Calculated properties

Crystal, Symmetry, System, Method, Remark, Result, measured
TbNi2Si6, Cmcm, -, r2SCAN meta-GGA, -, crystal density 5.37 g/cm³; E_hull (compound itself excluded from the hull) 78 meV per atom; total DOS at the Fermi energy 0.19 per eV per atom, -
K3BaBiTe, P-6m2, -, "a learned potential, Reuss's bound at 300 K, on a structure that the potential relaxed and DFT didn't", -, "KR (300 K, MLIP) 13 GPa", -
Sc2Ni12P7, P-6, -, r2SCAN meta-GGA, -, mean interband contribution to Im ε between 800 and 2500 nm 40.4; ⟨σ_abs⟩/V over the 700–1350 nm band for a small sphere in H₂O 6.1 μm² per μm³; ⟨σ_abs⟩/V over the 400–700 nm band for a small sphere in H₂O 16.8 μm² per μm³, -
CuCl (copper monochloride), P3121, "temperature: 600, doping: 21", scattering in proportion to the density of states in r2SCAN with spin-orbit coupling, -, Seebeck coefficient at 600 K and a hole concentration of 10²¹ cm⁻³ with a scattering rate proportional to the density of states 158 uV/K, -
Cs2Ti5O11 (cesium pentatitanate), C2/m, window: 120 400, r2SCAN meta-GGA, with a line 84% as strong at 279 cm⁻¹, position of the strongest Raman peak between 120 and 400 cm⁻¹ 293 cm⁻¹, -
CaTeF6, P1, -, r2SCAN+rVV10, -, net magnetization 0.00 μB/atom, -
TiGe2O6, P-31m, no spin, r2SCAN+rVV10, -, calculated smallest direct gap 2.94 eV, -
CsIn4As2, I4/mmm, -, r2SCAN meta-GGA, -, volume per atom 33.9 Å³ per atom, -
rock-salt silver monoiodide, -, -, r2SCAN meta-GGA, -, volume per atom 28.8 Å³ per atom, AgI (P6mm): volume = 34.45 Å³/atom (diffraction)
TiB2O5, Amm2, -, r2SCAN+rVV10, without LO-TO splitting, highest Γ-point phonon frequency 1420 cm⁻¹, -
CoGeF6, R-3, -, r2SCAN+U, -, maximum atomic magnetic moment μ_max 2.67 μ_B; net magnetization 0.00 T; energy gain of the FM state over the most stable alternative spin configuration -1 meV per magnetic atom, -
CuNbCl6, P1, -, HSE06 hybrid DFT, -, calculated bandgap energy 1.84 eV, -
RbAlSiTe4, Ama2, -, DD-r2SCANH with spin-orbit coupling, -, Eg^dir − Eg (DD-r2SCANH) 0.00 eV, -
LiSrBi2, P4/nmm, -, r2SCAN meta-GGA, -, net magnetization 0.00 μB/atom, -
RbNa2Sc(BO3)2, P-3m1, -, BEEF-vdW, -, volume per atom 14.9 Å³ per atom, -
LaCu2Si2, I4/mmm, -, r2SCAN meta-GGA, -, volume per atom 17.1 Å³ per atom, -
Cs2RbCoCl6, Fm-3m, -, r2SCAN+rVV10, -, crystal density 3.50 g/cm³; E_hull (compound itself excluded from the hull) 19 meV per atom; cohesion energy 3.33 eV atom⁻¹, -
Ca4AsCl5, Cmmm, -, HSE06 hybrid DFT, -, calculated smallest direct gap 2.84 eV, -
Zn2(Se2O4)(SeO3), P1, -, r2SCAN+rVV10, -, volume per atom 15.3 Å³ per atom, -
BaPtHgIn2, I4mm, -, r2SCAN+rVV10, -, volume per atom 26.1 Å³ per atom, -
SrPdH2, P4/mbm, -, r2SCAN meta-GGA, -, electrical resistivity of a square nanowire 8 nm wide at 300 K (r2SCAN) 36.6 uOhm cm, -
YCuSi, I41md, -, r2SCAN meta-GGA, -, net magnetization 0.00 μB/atom, -
NaHgAs, P4/nmm, -, r2SCAN meta-GGA, -, volume per atom 23.9 Å³ per atom, -
BaSr3Cu8O16, Cmmm, -, r2SCAN meta-GGA, -, crystal density 4.81 g/cm³; E_hull (compound itself excluded from the hull) 21 meV per atom; cohesion energy 4.44 eV atom⁻¹, -
Ga2Al4O9, P-3c1, -, HSE06 hybrid DFT, -, calculated bandgap energy 6.57 eV, -
LiSr2MnH6, Fm-3m, -, r2SCAN+rVV10, -, net magnetization 0.00 μB/atom, -
HfNF, R-3m, -, HSE06 hybrid DFT, -, calculated bandgap energy 3.64 eV, -
CsGaO2, Pbca, -, r2SCAN meta-GGA, -, crystal density 5.48 g/cm³; E_hull (compound itself excluded from the hull) 12 meV per atom; cohesion energy 4.28 eV atom⁻¹, -
Li2Pt3Al6, P-3m1, -, GGA-PBEsol, -, volume per atom 14.7 Å³ per atom, -
Ba4PtCd3, Im-3m, -, r2SCAN+rVV10, -, volume per atom 33.7 Å³ per atom, -
Cs2TiW3O12, Cm, -, HSE06 hybrid DFT, -, calculated bandgap energy 4.30 eV, "CsTi0.5W1.5O6 (alloy, Fd-3m): band gap = 3.5 eV (diffuse reflectance)"
Cs2PbSe2, C2/c, -, r2SCAN meta-GGA, -, volume per atom 43.5 Å³ per atom, -